Calculated properties

* sodium silver telluride NaAg₃Te₄ (No. 62): r²SCAN+rVV10 calculated Kane parameter E_p for the transition across the lowest direct bandgap 0.22 eV
* lithium calcium germanide LiCaGe₂ (No. 62): r²SCAN+rVV10 largest principal value of ω_p 3.79 eV, ω_p,max/ω_p,mid 1.7
* LiICl₂ (No. 166): r²SCAN+rVV10 calculated Kane parameter E_p for the transition across the lowest direct bandgap 0.00 eV
* MoPt2 (Immm): DFT (r2SCAN) hyperbolic bandwidth 0.02 eV, chroma 3, color coordinate L* 83, CIE a* 1, b* color value (+ yellow, − blue) -3, lowest of the three principal plasma energies 4.39 eV
* TiNb3O6 (R-3): r²SCAN+U crystal density 5.36 g/cm3, energy above the convex hull of competing phases -44 meV atom⁻¹
* ruthenium palladium boride RuPdB₂ (No. 187): DFT (PBE) calculated band gap E_g 0.00 eV
* wurtsalt ZnZrN₂: r²SCAN+rVV10 V/N 12.2 A^3/atom
* calcium copper hydride Ca₅Cu₂H₁₄ (No. 139): DFT (PBEsol) net magnetization 0.00 μB/atom
* tantalum dioxybromide (No. 63): r²SCAN+rVV10, averaged at 300 K direction-averaged hole mass 2.00 mₑ
* Ti-Tc-Al compound TiTc₂Al (No. 225): DFT (PBEsol) PBEsol (∂P/∂T)_V at 300 K 5.76 MPa/K
* Na-Cu-Au compound Na₂CuAu₃ (No. 166): PET-OMAD, harmonic, on a structure that the potential relaxed and DFT didn't frequency of the softest zone-centre optic mode with a machine-learning interatomic potential (negative when imaginary) 65 cm^-1, highest zone-centre mode wavenumber from an ML force field neglecting LO/TO splitting 228 cm^-1, lowest phonon frequency at cell-doubling wavevectors from a machine-learning potential (negative if imaginary) 42 cm^-1, largest imaginary phonon frequency from a machine-learning potential (given as negative, 0 if none) 0 cm^-1, phonon ω_max (MLIP) 228 cm^-1, average phonon frequency from a machine-learning interatomic potential 122 cm^-1
* SnBrF (No. 129): an independent-particle absorption spectrum (r²SCAN, shifted to HSE06's gap) optical anisotropy Δn (589 nm) 0.351, optical constant n at 589 nm 2.42, calculated absorption onset offset E_onset − E_g 1.21 eV
* Y2Os3Be (R-3m), wavelength: 450, thickness: 10: PBEsol, from the optical spectrum conduction-electron plasma energy 3.96 eV
* B2 PdCu (No. 221): phonons alone in r²SCAN, at 300 K 300 K mean free path of conduction electrons 34.7 nm
* Ta-V-Os compound TaVOs (No. 156): DFT (r2SCAN) net magnetization 0.00 μB/atom
* Li₆PCl₃ (No. 156): time-dependent LDA position of the main maximum of −Im(1/ε) in TD-DFT 16.9 eV
* delafossite copper tantalum nitride: DFT (r2SCAN) ε_∞ 13.36, lowest zone-center optical phonon frequency 67 cm^-1, maximum phonon frequency ω_max at Γ (with NAC) 795 cm^-1, average frequency ω_avg of the polar lattice vibrations 90 cm^-1
* dicobalt boride (No. 140): DFT (LDA) V/N 8.1 A^3/atom; vs measured: volume = 8.85 Å³/atom (diffraction)
* cesium dibromoiodide (No. 63): r²SCAN+rVV10 E_form -1.08 eV per atom
* TlAgTeO₃ (No. 45): DD-r²SCANH with spin-orbit coupling calculated band gap E_g 3.70 eV
* BiBeHBO4(OH) (P1): r²SCAN+rVV10 E_form -1.92 eV per atom
* TaSeF3 (Cc): r²SCAN+rVV10 E_form -2.62 eV per atom
* anti-rutile dititanium nitride: phonons alone in r²SCAN, at 300 K mean free path of conduction electrons at 300 K with the r2SCAN meta-GGA 5.9 nm
* Sn3Sb5 (R-3m): DFT (r2SCAN) crystal density 6.69 g/cm3, energy above the convex hull of competing phases 38 meV atom⁻¹, atomisation energy per atom 2.79 eV per atom, N(E_F) 0.26 per eV per atom
* Tl₄GeS₄ (No. 9): r²SCAN+rVV10 E_form -0.50 eV per atom
* scandium titanium nitride Sc₂TiN₃ (No. 164): DFT (PBEsol) crystal density 4.78 g/cm3, N(E_F) 0.21 per eV per atom
* SnWO4 (Pnna): DFT (r2SCAN) V/N 13.8 A^3/atom; vs measured: volume = 13.65 Å³/atom (diffraction)
* CeOs4As12 (Im-3), temperature: 300: Boltzmann equation in PET-OMat, on a structure that the potential relaxed and DFT didn't κ_C/(κ_P + κ_C) at 300 K (phonon BTE, ML potential) 3 %, four-phonon scattering rate normalized to the total rate for heat-carrying phonons at 300 K (BTE with MLP force constants) 11 %, κ-weighted median phonon MFP (MLIP, BTE, 300 K) 33.7 nm
* LiAgI2 (Pmc21): r²SCAN+rVV10 net magnetization 0.00 μB/atom
* lanthanum ruthenium silicide LaRuSi₃ (No. 107): PBEsol, Reuss's bound at 300 K Reuss-averaged bulk modulus at 300 K (PBEsol) 120.8 GPa
* PbSiTeO6 (P312): DFT (r2SCAN) E_form -1.77 eV per atom
* potassium tin hydride KSnH₃ (No. 8): DD-RSH-CAM with spin-orbit coupling calculated band gap E_g 3.74 eV